Compound & Symmetry & System & Theory & Remark & Result & experiment \\
\hline
HfZrO4 & P-421m & - & HSE06+BSE & - & E$_{b}$ (lowest direct exciton) 0.557 eV; real part of the complex refractive index at 589 nm with excitonic effects 2.128 & - \\
TiSn$_{3}$S$_{8}$ & R$\bar{3}$m & - & GAM & - & calculated lowest direct bandgap 0.826 eV & - \\
Ti$_{3}$Pt$_{2}$Ga & P4/mmm & - & DFT-PBEsol & without LO-TO splitting & highest optical phonon frequency at Γ 295 cm^-1 & - \\
CsAgAsCl$_{6}$ & C2 & +1% uniaxial strain along [001] & PET-OMAD-S (machine-learned potential) & - & wavenumber of the lowest-lying optical phonon at the Brillouin zone centre (negative if imaginary) 29.56 cm^-1 & - \\
Cs$_{3}$RbCu$_{2}$P$_{2}$ & Pm & -2.4% biaxial strain in the (100) plane & DFT-r2SCAN & - & distance from Rb to its farthest first-shell neighbor 4.087 angstrom & - \\
BaSrLu$_{2}$Se$_{6}$ & Cm & on the lattice of BaSrSc2Se6 & DFT-r2SCAN & - & static dielectric constant κ 13 & - \\
Cs$_{2}$RbTlF$_{4}$ & P2/m & - & HSE12s & - & average electron effective mass 0.61 mₑ & - \\
Ca$_{2}$Pt$_{2}$Ga & C2/m & - & r2SCAN+SOC & - & DOS within ~0.4 eV of E$_{F}$ 0.398 states/eV per atom & - \\
TiNbO$_{4}$ & I$\bar{4}$m2 & -2% uniaxial strain along [001] & PBEsol+DMFT & - & calculated band gap E$_{g}$ 0.0 eV & - \\
Au7Co & Fm-3m & - & optB86b-vdW & not the ground state & E$_{form}$ 0.1 eV per atom & - \\
Cs$_{2}$LiInCl$_{6}$ & P$\bar{3}$m1 & - & DFT-HSE06 & without LO-TO splitting & highest optical phonon frequency at Γ 325 cm^-1 & Cs2LiInCl6 (R-3m): highest zone-centre phonon = 321 cm⁻¹ (powder, Raman) \\
Ni$_{2}$AuZn & Cmmm & - & DFT-PBEsol & - & G$_{Hill}$ 58.94 GPa; Young's modulus (Voigt–Reuss–Hill average) 159.9 GPa; isotropically averaged Drude plasma energy 4.871 eV; ρ × λ (directional average) 10.64 10⁻¹⁶ Ω m²; ν$_{VRH}$ 0.356; longitudinal sound speed in the polycrystalline material 4.616 km s⁻¹ & - \\
In2BiSbSe4 & P2/m & -1.6% biaxial strain in the (001) plane & DFT-r2SCAN & without LO-TO splitting & highest optical phonon frequency at Γ 140 cm^-1 & - \\
SrCaZn$_{2}$Cl$_{8}$ & I$\bar{4}$ & +1.8% shear strain between [001] and [110] & DFT-HSE06 & - & calculated band gap E$_{g}$ 5.9 eV & - \\
SrAuSb & P-6m2 & +1.6% uniaxial strain along [11-20] & DFT-PBEsol & - & DOS within ~0.2 eV of E$_{F}$ 0.188 states/eV per atom; strain-induced change in total energy 2.104 meV atom⁻¹; uniaxial stress (tension positive) 1.606 GPa & - \\
Al$_{5}$P$_{2}$As$_{3}$ & R3m & - & PET-MAD-S 1.6 (machine-learned potential) & without LO-TO splitting & highest optical phonon frequency at Γ 459 cm^-1 & - \\
Au$_{2}$TiF$_{6}$ & P$\bar{3}$1m & - & DFT-PBEsol & doubtful & harmonic mean of the directional hole effective masses 2.542 mₑ & - \\
Ta$_{4}$AlGe & I422 & - & PET-MAD-S 1.6 (machine-learned potential) & without LO-TO splitting & highest optical phonon frequency at Γ 419 cm^-1 & - \\
PbSbO2Br & P21/m & - & DFT-r2SCAN & - & calculated band gap E$_{g}$ 2.8 eV & PbSbO2Br (alloy, I4/mmm): band gap = 2.67 eV (UV/Vis diffuse reflectance) \\
La$_{2}$Ni$_{2}$GeSi & P$\bar{6}$m2 & - & DFT-PBEsol & - & elastic stiffness c33 128.2 GPa; elastic stiffness c44 32.17 GPa; ν$_{VRH}$ 0.363; longitudinal sound speed in the polycrystalline material 4.482 km s⁻¹; transverse wave speed c$_{T}$ in a polycrystalline solid 2.080 km s⁻¹; elastic-constant Debye temperature T$_{D}$ 256.1 K & - \\
HfMoSi$_{2}$C$_{4}$ & P3m1 & +2% biaxial strain in the (0001) plane, other dimensions held & SevenNet-l3i5 (machine-learned potential) & - & wavenumber of the lowest-lying optical phonon at the Brillouin zone centre (negative if imaginary) 59.96 cm^-1 & - \\
V$_{2}$WRu & Fm$\bar{3}$m & at 3 GPa & DFT-HSE06 & - & DOS within ~0.2 eV of E$_{F}$ 0.211 states/eV per atom; ⟨v$_{F}$⟩ 3.502 10⁵ m/s & - \\
SrMg$_{2}$AsBi & P3m1 & on the lattice of CaMg2AsBi & GLLB-SC & - & calculated lowest direct bandgap 1.846 eV & - \\
Be$_{2}$SSe & I$\bar{4}$2d & at 12 GPa & DFT-r2SCAN & without LO-TO splitting & highest optical phonon frequency at Γ 711 cm^-1 & - \\
Y$_{2}$Ir$_{2}$In & Immm & -3% biaxial strain in the (100) plane & DFT-r2SCAN & - & DOS within ~0.2 eV of E$_{F}$ 0.645 states/eV per atom; strain-induced change in total energy 21.20 meV atom⁻¹; mean in-plane stress (negative in compression) -5.594 GPa & - \\
Pd$_{5}$Sn & C2 & - & AM05 & - & DOS within ~0.2 eV of E$_{F}$ 0.628 states/eV per atom & - \\
HfPt5 & Cmmm & - & SevenNet-0 (machine-learned potential) & - & average volume per atom 16 Å^3/atom & - \\
LiIn$_{3}$As$_{2}$Te$_{2}$ & P$\bar{4}$m2 & - & DFT-PBEsol & - & calculated lowest direct bandgap 0.352 eV & - \\
η-Ti$_{3}$N$_{2}$ & - & at 5 GPa & MACE-MPA-0 (machine-learned potential) & - & average volume per atom 11 Å^3/atom & - \\
hcp Zn & P6$_{3}$/mmc & - & DFT-PBEsol & - & DOS within ~0.4 eV of E$_{F}$ 0.248 states/eV per atom; isotropically averaged Drude plasma energy 8.721 eV; in-plane Drude plasma frequency 7.990 eV; unscreened plasma frequency along c 10.02 eV; ρ × λ (directional average) 8.895 10⁻¹⁶ Ω m²; product of resistivity and electron mean free path in the ab plane 10.23 10⁻¹⁶ Ω m² & plasma energy = 10 eV, plasma energy = 10.01 eV \\
NbP$_{2}$ & C2/m & +1% biaxial strain in the (001) plane & DFT-PBEsol & without LO-TO splitting & highest optical phonon frequency at Γ 431 cm^-1 & - \\
Si2CGe & Fmm2 & -1.6% uniaxial strain along [001] & DFT-PBEsol & without LO-TO splitting & highest optical phonon frequency at Γ 689 cm^-1 & - \\